## CuFeF₆ (space group R-3), element: Li
r²SCAN+U results
average Li binding energy at interstitial sites: 4.90 eV per atom
average Li insertion potential vs. Li metal: 4.90 V
volumetric swelling on lithium uptake: 8.7 %
number of Li atoms inserted per formula unit: 1
energy of the Li-filled structure relative to competing phases: 30 meV/atom

## Sc₂In (space group I4/mmm)
a learned potential, on a structure that the potential relaxed and DFT didn't results
volume after relaxation with a machine-learning interatomic potential instead of DFT: 23.93 A^3/atom
MLFF formation energy E_form of the MLFF-optimised structure without DFT re-optimisation: -0.334 eV per atom
ML-potential decomposition energy (negative if stable, structure relaxed by the potential and not by DFT): 104 meV/atom

## NaPd₄P₂ (space group P4₂/mnm)
r²SCAN+rVV10 results
magnetic moment per atom: 0.0 μ_B/atom

## TlAl₂ClF₆ (space group P4bm)
r²SCAN results
calculated density: 4.73 g cm⁻³
ΔE vs. competing phases: 63 meV/atom
cohesive energy Ec: 4.85 eV per atom

## UIrGe3 (space group I4mm)
PBE results
calculated VBM–CBM gap: 0.0 eV

## CaGdMg₂Au₄ (space group P4/mmm)
r²SCAN results
formation energy: -0.7 eV per atom

## Ca₄Cu₅O₁₀ (space group C2/m)
r²SCAN results
remark: the magnetic order is undecided
magnetic moment per atom: 0.1 μ_B/atom

## LiNiMn2O6 (space group C2/m)
r²SCAN results
calculated VBM–CBM gap: 1.1 eV

## FeTaO₄ (space group P-42₁m)
r²SCAN+rVV10 results
mean atomic volume: 11 A^3/atom

## Ba2CrOsO6 (space group R-3m)
r²SCAN results
magnetic moment per atom: 0.0 μ_B/atom

## CeZn₆Al₃ (space group Cmcm)
r²SCAN results
remark: the magnetic order is undecided
magnetic moment per atom: 0.0 μ_B/atom

## Ti₄P₃ (space group I-43d)
r²SCAN results
calculated density: 4.64 g cm⁻³
ΔE vs. competing phases: 39 meV/atom
cohesive energy Ec: 5.37 eV per atom
total DOS at the Fermi energy: 0.62 per eV per atom
measured: density = 4.615 g/cm³ (X-ray)

## Sr3Ca3Cd2 (space group P4/mmm)
r²SCAN results
formation energy: -0.2 eV per atom

## NaLiAl2Se4 (space group I-4)
HSEsol results
calculated VBM–CBM gap: 3.9 eV

## SrFe₂Si₂ (space group I4/mmm)
r²SCAN results
formation energy: -0.3 eV per atom

## CaCu(CO₃)₂ (space group P2₁/c)
r²SCAN results
formation energy: -1.8 eV per atom

## MgVO(PO₄) (space group C2/c)
PBE results
mean atomic volume: 11 A^3/atom

## MnRh2Se4 (space group C2/m)
r²SCAN+rVV10 results
maximum local magnetic moment: 4.17 μ_B
saturation magnetisation μ_0M_s: 0.00 T
energy of the lowest non-ferromagnetic order relative to the ferromagnetic state: -42 meV per magnetic atom

## CrRhO₃ (space group R3c)
PBE results
mean atomic volume: 10 A^3/atom

## Mn₄Pt₉Au₃ (space group Pm-3m)
r²SCAN results
maximum local magnetic moment: 4.11 μ_B
saturation magnetisation μ_0M_s: 0.85 T
Fermi-level spin polarization magnitude: 7 %
energy of the lowest non-ferromagnetic order relative to the ferromagnetic state: 27 meV per magnetic atom

## MoCoSi (space group Cmcm)
r²SCAN results
K0: 281 GPa

## CaZn2P2 (space group P-3m1)
HSEsol results
mean atomic volume: 19 A^3/atom
measured: volume = 19.31 Å³/atom (diffraction)

## Ti2Ta3Si3 (space group P63/mcm)
r²SCAN results
magnetic moment per atom: 0.1 μ_B/atom

## LaBi₂O₄I (space group P4mm)
r²SCAN+rVV10 results
formation energy: -2.0 eV per atom

## Rb3SbS4 (space group I-43m)
r²SCAN results
calculated density: 3.21 g cm⁻³
ΔE vs. competing phases: 24 meV/atom
cohesive energy Ec: 3.13 eV per atom

## LaEuIr₄ (space group F-43m)
r²SCAN results
magnetic moment per atom: 1.0 μ_B/atom

## Ba₂OI₂ (space group Ibam)
r²SCAN+rVV10 results
magnetic moment per atom: 0.0 μ_B/atom

## brownmillerite Sr₂ScGaO₅
r²SCAN results
calculated density: 4.82 g cm⁻³
ΔE vs. competing phases: -29 meV/atom
cohesive energy Ec: 5.82 eV per atom

## Rb2V3O8 (space group P4bm)
r²SCAN+U results
mean atomic volume: 17 A^3/atom

## AsI₃ (space group P-1)
r²SCAN+D4 results
ΔE vs. competing phases: 5 meV/atom

## chalcopyrite CuGaS₂
the RPA on formation and cohesion (on PBEsol's orbitals) results
cohesive energy E_coh from ACFDT-RPA: 3.53 eV per atom
energy of formation from the elements within the RPA: -0.72 eV per atom

## Ca₄Ni₃B₄N₄ (space group P-42m)
PBE results
mean atomic volume: 13 A^3/atom